Simulation summary

Compound	Space group	Case	Method	Remark	Result	lab value
Cd8Se5Te3	P3m1	neutral Se vacancy (VSe) (site 5 of 5), vs. pure elements, 48 atoms/cell	HSE06	doubtful: it includes the strain energy of another functional's geometry	formation enthalpy 3.21 eV	-
(100) KAuCl2 surface	C2/m	t_film = 12.2 Å	PBEsol	-	mean nearest-neighbour distance 2.461 Å; shortest interatomic distance 2.249 Å	-
Nb11W	Immm	(001) surface, 14.7 Å film	HSE06	-	calculated E_g 0.00 eV	-
(101) Ag2HgI4 surface	I-42m	t_film = 17.0 Å	HSE06	-	E_vac − E_VBM 6.59 eV	-
Y2Sc3AlN6	Pm	-	r²SCAN	-	calculated maximum bandgap in the neighbourhood of the Fermi energy 0.519 eV; calculated energy gap between occupied and unoccupied states 0.519 eV	-
SrGeF6	R-3m	-	r²SCAN	-	calculated E_g 6.67 eV	-
Sc3Au2Cu	P4/mmm	(110) surface, 7.0 Å film	PBEsol	-	E_surf 1.34 J/m^2	-
(110) Zr2Co2Sn surface	Cmmm	t_film = 14.9 Å	LDA	-	D(E) averaged from about 0.2 eV below to about 0.2 eV above E_F 0.956 states/eV per atom	-
(11-20) Pd2Ga2Al surface	P-3m1	t_film = 8.4 Å	HSE06	-	calculated E_g 0.00 eV	-
LiSbS	P21/m	(010) surface, 10.9 Å film	PBEsol	-	workfunction 4.22 eV	-
SrSeO3	Pnma	S substituting for Se, 1 in 8	HSE06	-	a 12.57 Å; lattice constant b 5.480 Å; unit-cell parameter c 4.466 Å; average nearest-neighbor distance at the 3-coordinate dopant site 1.530 Å; change in cell volume per atom -0.876 %	-
(11-20) ScCuOS surface	R-3m	t_film = 9.0 Å	HISS	-	EA 3.29 eV	-
MgNiO3	R-3	(0001) surface, 4.5 Å film	GW (G0W0 from r2SCAN)	-	calculated direct band gap 3.784 eV	-
M'-YTaO4	-	-	DD-RSH-CAM	-	calculated maximum bandgap in the neighbourhood of the Fermi energy 6.999 eV; calculated energy gap between occupied and unoccupied states 6.999 eV	optical gap 5.1 eV (at an unstated temperature, from absorption and luminescence, on a powder)
MgPd5Ga	P4/mmm	neutral Pd-on-Mg antisite (PdMg), vs. pure elements, 28 atoms/cell	r2SCAN+D3(BJ)	-	formation enthalpy 1.65 eV	-
K4AuBr2Cl	P2/m	-	PBEsol	-	formation enthalpy -1.42 eV per atom	-
Ag2CdSnS2Se2	Fmm2	-	r²SCAN	-	formation enthalpy -0.44 eV per atom	-
CaNi4Sb2	P42/mnm	-	MACE-MPA-0 (machine-learned potential)	-	K_0 106 GPa	-
Ca2AlGeAs	P21/m	(010) surface, 4.2 Å film	PBEsol	-	E_vac − E_VBM 3.43 eV	-
Hf3ZrRu4	Pmmm	-	OFR2	-	D(E) averaged from about 0.4 eV below to about 0.4 eV above E_F 0.285 states/eV per atom	-
(11-20) RbIrTe2 surface	R-3m	t_film = 10.3 Å	HSE06	-	calculated direct band gap 0.844 eV	-
Ti4Co3	R-3	Hf substituting for Ti (next to 7 Co and 7 Ti), 1 in 16	PBEsol	-	substitution energy E_sub 0.29 eV	-
PtPdSi	Pnma	neutral Pd vacancy (VPd), 24-atom simulation cell	PBEsol	-	D(E) averaged from about 0.4 eV below to about 0.4 eV above E_F 0.222 states/eV per atom	-
Ti6Sn2O	P-3m1	neutral native O interstitial (O_i), 27-atom simulation cell	PBEsol	-	D(E) averaged from about 0.4 eV below to about 0.4 eV above E_F 0.868 states/eV per atom	-